{"compound": "SnGeO4", "space_group": "P21212", "method": "DFT-PBE", "volume per atom [Å3/atom]": 10.9}
{"compound": "InGaAl3Sb5", "space_group": "Cm", "method": "DFT (r2SCAN)", "volume per atom [Å3/atom]": 30.5}
{"compound": "In₃Sc₄YN₈", "space_group": "Pm, No. 6", "method": "SevenNet-l3i5 (machine-learned potential)", "volume per atom [Å3/atom]": 12.5}
{"compound": "Zn₃HgS₄", "space_group": "P3m1, No. 156", "method": "Stillinger-Weber (force field)", "volume per atom [Å3/atom]": 21.1}
{"compound": "delta′-dititanium nitride", "space_group": "I4₁/amd, No. 141", "method": "DFT-PBE", "volume per atom [Å3/atom]": 12.7, "measured": "volume 12.58 Å³/atom (diffraction)"}
{"compound": "6H-CdI2", "space_group": "P-3m1", "method": "vdW-DF", "volume per atom [Å3/atom]": 40.9, "measured": "CdI2 (P3m1): volume 35.47 Å³/atom (diffraction)"}
{"compound": "Bi₂MnSe₂Te₂", "space_group": "R3m, No. 160", "method": "PET-OMat-S+D3(BJ) (machine-learned potential)", "volume per atom [Å3/atom]": 28.2}
{"compound": "ZnBeGe₂As₂P₂", "space_group": "C2, No. 5", "method": "PBE+D3", "volume per atom [Å3/atom]": 20.2}
{"compound": "BaSrCu4O4", "space_group": "I-4m2", "method": "SevenNet-l3i5 (machine-learned potential)", "volume per atom [Å3/atom]": 16.1}
{"compound": "MoTa₆", "space_group": "C2/m, No. 12", "method": "PET-OMat-S (machine-learned potential)", "volume per atom [Å3/atom]": 17.9}
{"compound": "Ta₂W₂S₃Te₅", "space_group": "P3m1, No. 156", "method": "rVV10", "volume per atom [Å3/atom]": 24.1}
{"compound": "CsCl-type CoBe", "method": "rev-vdW-DF2", "volume per atom [Å3/atom]": 8.6, "measured": "volume 8.85 Å³/atom (diffraction)"}
{"compound": "ScAgS₂", "space_group": "R3m, No. 160", "method": "DFT-PBE", "volume per atom [Å3/atom]": 21.1}
{"compound": "Cs₂AgSbI₆ (cesium silver antimony iodide)", "space_group": "P4/mmm, No. 123", "method": "DFT-PBEsol", "volume per atom [Å3/atom]": 41.9}
{"compound": "GaIn₄Sb₂As₃", "space_group": "Cm, No. 8", "method": "SevenNet-0 (machine-learned potential)", "volume per atom [Å3/atom]": 31.0}
{"compound": "BaSrPI", "space_group": "R3m", "method": "DFT-PBEsol", "volume per atom [Å3/atom]": 35.9}
{"compound": "MgO", "space_group": "Fm-3m", "method": "PET-MAD-S 1.6 (machine-learned potential)", "volume per atom [Å3/atom]": 9.3, "measured": "volume 9.35 Å³/atom (300 K, diffraction)"}
{"compound": "MgCaS₂", "space_group": "R-3m, No. 166", "method": "DFT-PBE", "volume per atom [Å3/atom]": 20.5}
{"compound": "Ge₅Si", "space_group": "Imm2, No. 44", "method": "PET-OMat-S (machine-learned potential)", "volume per atom [Å3/atom]": 23.2}
{"compound": "CdLi₄P₂", "space_group": "R-3m, No. 166", "method": "BLYP", "volume per atom [Å3/atom]": 20.3}
{"compound": "SnPb₂Se₃", "space_group": "I4/mmm, No. 139", "method": "DFT-PBEsol", "volume per atom [Å3/atom]": 27.6}
{"compound": "Al₁₂AgCuAu₂La₄", "space_group": "I4mm, No. 107", "method": "PET-OMat-S (machine-learned potential)", "volume per atom [Å3/atom]": 20.8}
{"compound": "MnP-type platinum silicide", "method": "MACE-MPA-0 (machine-learned potential)", "volume per atom [Å3/atom]": 15.2, "measured": "volume 14.95 Å³/atom (diffraction)"}
{"compound": "AlCuH₄", "space_group": "Cmmm, No. 65", "method": "MACE-MPA-0 (machine-learned potential)", "volume per atom [Å3/atom]": 8.4}